Compound & Symmetry & System & Theory & Remark & Result & measured \\
\hline
3R-indium monoselenide & - & Se-site Pb (site 2 of 2), site fraction 1/14 & MGGAC & - & computed widest gap near the Fermi level 0.414 eV; computed gap between filled and empty levels 0.414 eV & undoped InSe (γ, R3m): band gap 1.25 eV (single crystal, 298 K, PL peak energy, exfoliated multilayer flake about 20 nm thick, photoluminescence) \\
ordered Ge$_{0.75}$Si$_{0.25}$ & Pm & Ge-site Sn (site 3 of 12), site fraction 1/24 & DFT-HSE06 & - & computed widest gap near the Fermi level 0.806 eV; computed gap between filled and empty levels 0.806 eV & - \\
Y$_2$OS$_2$ & P2$_1$/c & S-site P (5-fold site), site fraction 1/16 & DD-r2SCANH & doubtful & computed widest gap near the Fermi level 2.073 eV & - \\
cubic perovskite cesium cadmium fluoride & Pm$\bar{3}$m & Cd-site Hg, site fraction 1/7 & DFT-HSE06 & - & computed widest gap near the Fermi level 4.615 eV; computed gap between filled and empty levels 4.615 eV & - \\
Na$_2$SnBr$_4$ & Cmmm & Sn-site In, site fraction 1/4 & DFT-HSE06 & - & computed widest gap near the Fermi level 1.153 eV; computed gap between filled and empty levels 0.815 eV; net spin moment of the cell 1 μB; largest spin moment on one atom 0.404 μB & - \\
magnesium telluride & R$\bar{3}$m & neutral F at an interstitial site, calculated in a cell of 28 atoms & DSH & doubtful: the k-mesh, or the interpolation on it, may be too coarse & computed widest gap near the Fermi level 2.584 eV & undoped MgTe (phase not stated): band gap 3.5 eV (approximate) \\
TiSi2-type RuAl$_2$ & - & Al-site Ag, site fraction 1/16 & DFT-HSE06 & - & computed widest gap near the Fermi level 0.239 eV; computed gap between filled and empty levels 0.000 eV & undoped RuAl2 (Fddd): band gap 0.3 eV (polycrystal, 95% dense, Arrhenius fit of resistivity above 500 K) \\
lithium indium diphosphate & P2$_1$ & In-site Sn, site fraction 1/4 & LAK & - & computed widest gap near the Fermi level 2.721 eV; computed gap between filled and empty levels 0.999 eV & - \\
gallium(III) sulfide & - & Ga-site Zn (6-fold site) in a sheet, site fraction 1/16 & DFT-HSE06 & - & computed widest gap near the Fermi level 2.815 eV; computed gap between filled and empty levels 0.000 eV & - \\
CaAuAs & P31m & S substituting for As (next to 3 Au and 6 Ca), 1 in 9 & DFT-HSE06 & - & computed widest gap near the Fermi level 0.431 eV; computed gap between filled and empty levels 0.000 eV & - \\
Cu$_2$WO$_5$ & C2/m & - & DFT-r2SCAN & - & computed widest gap near the Fermi level 1.458 eV; computed gap between filled and empty levels 0.661 eV & - \\
ordered Cd$_{0.8}$Zn$_{0.2}$Te & I$\bar{4}$ & neutral Zn interstitial, calculated in a cell of 30 atoms & DFT-PBEsol & - & computed widest gap near the Fermi level 0.607 eV; computed gap between filled and empty levels 0.607 eV & Cd0.8Zn0.2Te (alloy, F-43m): optical gap 1.57 eV (300 K, transmission cut-on energy, optical transmission) \\
In7PbO12 & P1 & close pair & DFT-r2SCAN & - & computed widest gap near the Fermi level 0.786 eV; computed gap between filled and empty levels 0.786 eV & - \\
ordered W$_{0.5}$Mo$_{0.5}$S$_{0.5}$Te$_{1.5}$ & Cm & Te-site Sb (site 1 of 3), site fraction 1/12 & HSEsol & doubtful & computed widest gap near the Fermi level 0.493 eV; net spin moment of the cell 0.250 μB; largest spin moment on one atom 0.091 μB & - \\
Cd6SSe4Te & Cm & - & LMBJ & - & computed widest gap near the Fermi level 1.703 eV; computed gap between filled and empty levels 1.703 eV & - \\
ordered Mg$_{0.5}$Cd$_{0.25}$Zn$_{0.25}$O & P$\bar{4}$m2 & neutral antisite Cd on the Zn sublattice, calculated in a cell of 32 atoms & M06-SX & - & computed widest gap near the Fermi level 3.116 eV; computed gap between filled and empty levels 3.116 eV & - \\
Cs$_8$SeCl$_5$Br$_2$ & Imma & mid pair & DFT-HSE06 & - & computed widest gap near the Fermi level 2.611 eV; computed gap between filled and empty levels 1.388 eV; net spin moment of the cell 2 μB; largest spin moment on one atom 0.866 μB; interaction energy of the pair (negative for attraction) 0.022 eV & - \\
Ruddlesden-Popper Sr2TiO4 & I4/mmm & Br substituting for O (next to 1 Ti), 1 in 20 & r2SCAN+D3(BJ)-ATM & - & computed widest gap near the Fermi level 2.747 eV; computed gap between filled and empty levels 0.000 eV & undoped Sr2TiO4 (K2MgF4-type layered perovskite, I4/mmm): band gap 3.46 eV (powder, diffuse reflectance spectroscopy) \\
SrCuTeF & P4/nmm & - & DD-RSH-CAM & - & computed widest gap near the Fermi level 3.293 eV; computed gap between filled and empty levels 3.293 eV & - \\
K$_4$MnBr$_6$ & R$\bar{3}$c & - & DD-r2SCANH & - & computed widest gap near the Fermi level 6.207 eV; computed gap between filled and empty levels 6.207 eV; largest spin moment on one atom 4.728 μB & - \\
2H-tin disulfide & - & - & DFT-HSE06 & - & computed widest gap near the Fermi level 2.344 eV; computed gap between filled and empty levels 2.344 eV & band gap 2.3 eV (hexagonal) \\
rhombohedral bismuth selenide & R$\bar{3}$m & Se-site S (6-fold site), site fraction 1/21 & r2SCANh+SOC & - & computed widest gap near the Fermi level 0.256 eV; computed gap between filled and empty levels 0.256 eV & undoped Bi2Se3 (tetradymite, R-3m): band gap 0.27 eV (298 K) \\
cubic BaSnO3 & Pm-3m & - & HISS & - & computed widest gap near the Fermi level 3.597 eV; computed gap between filled and empty levels 3.597 eV & band gap 3.1 eV (perovskite) \\
KAuS$_3$ & C2/c & neutral vacancy on the S sublattice (4-fold site), calculated in a cell of 30 atoms & HISS+SOC & - & computed widest gap near the Fermi level 2.731 eV; computed gap between filled and empty levels 2.731 eV & - \\